First-principles data

compound & symmetry & case & functional & remark & CBM depth below vacuum [eV] & lab value \\
\hline
WS2 & P63/mmc & sheet, 1 layer & rev-vdW-DF2 & - & 3.9 & WS2 (R3m): electron affinity = 3.62 eV (film, 1 layer, inverse photoemission with UPS) \\
ordered Ga$_{0.5}$Al$_{0.5}$P(11$\bar{2}$0) slab & No. 156 & t$_{film}$ = 7.7 Å & rSCAN & - & 3.9 & - \\
ordered Ge$_{0.75}$Sn$_{0.25}$(010) slab & No. 11 & 8.2 Å film with H-terminated surfaces & DFT (PBEsol) & - & 3.6 & - \\
β-Si$_{3}$N$_{4}$(0001) slab & No. 176 & t$_{film}$ = 4.4 Å & rVV10 & - & 4.7 & Si3N4 (amorphous): electron affinity = 2.1 eV \\
CaSO4 & F-43m & (110) surface, 6.0 Å film & PBE0@PBE & - & 1.5 & - \\
Janus SnSSe & - & nanosheet, thickness of 3 layers & DFT-LDA & doubtful & 5.2 & - \\
h-GaTe & - & nanosheet, number of layers: 1 & rev-vdW-DF2 & - & 4.0 & - \\
rock-salt CaSe & Fm-3m & (001) surface, 14.7 Å film & PBE+D3 & - & 2.5 & CaSe (Fm-3m): electron affinity = 2.32 eV (temperature dependence of conductivity and thermionic emission) \\
Al5P3As2 & - & (100) film, about 8 Å thick ({110} on the underlying cubic axes), with N for the outermost As & DFT (PBE) & - & 3.9 & - \\
BN & No. 42 & nanosheet, thickness of 4 layers & DFT-LDA & - & 2.4 & BN (cubic, F-43m): electron affinity = -0.3 eV \\
wolframite-type ScNbO$_{4}$(001) slab & No. 13 & t$_{film}$ = 5.1 Å & hybrid DFT (HSE06) & - & 3.5 & - \\
Pb$_{3}$Se$_{2}$Te(100) slab & No. 71 & t$_{film}$ = 6.7 Å & DFT (PBE) & - & 4.4 & - \\
MgCd$_{2}$ZnS$_{4}$(11$\bar{2}$0) slab & No. 156 & t$_{film}$ = 8.0 Å & DFT (PBEsol) & - & 3.9 & - \\
InGaSeTe & - & nanosheet & DFT (PBE) & doubtful & 4.4 & - \\
beta-InSe & - & nanosheet, thickness of 2 layers & HSE06@PBE & - & 4.3 & InSe (layered, R3m): electron affinity = 4.45 eV (few layers) \\
chalcopyrite CuInSe$_{2}$(110) slab & No. 122 & t$_{film}$ = 4.1 Å & DFT (r2SCAN) & - & 3.9 & CuInSe2 (I-42d): electron affinity = 4.58 eV \\
high-temperature clinoenstatite (MgSiO$_{3}$) & No. 15 & (001) face, t$_{film}$ = 7.4 Å & PBEsol+D3(BJ) & - & 3.4 & - \\
In$_{3}$P$_{2}$As(11$\bar{2}$0) slab & No. 156 & t$_{film}$ = 10.5 Å & PW91 & - & 4.1 & - \\
ordered Al$_{0.25}$In$_{0.75}$Se & - & Sn$_{\mathrm{In}}$ (site 2 of 3) in a sheet, site fraction 1/9 & DFT (PBEsol) & - & 4.5 & - \\
3C-AlN(110) slab & - & t$_{film}$ = 4.6 Å & DFT (r2SCAN) & - & 3.2 & AlN (P63mc): electron affinity = 1.9 eV \\
CrOCl & - & Sn substituting for Cr in a sheet, 1 in 8 & PBE+U & doubtful & 5.0 & - \\
ordered Ge$_{0.5}$Si$_{0.5}$O$_{2}$(010) slab & No. 65 & t$_{film}$ = 12.4 Å & vdW-DF-cx & - & 6.0 & - \\
ordered In$_{0.75}$Ga$_{0.25}$N(11$\bar{2}$0) slab & No. 160 & t$_{film}$ = 6.9 Å & DFT (r2SCAN) & - & 4.6 & - \\
ordered Cd$_{0.5}$Zn$_{0.5}$S(11$\bar{2}$0) slab & No. 160 & t$_{film}$ = 9.8 Å & hybrid DFT (HSE06) & - & 3.6 & - \\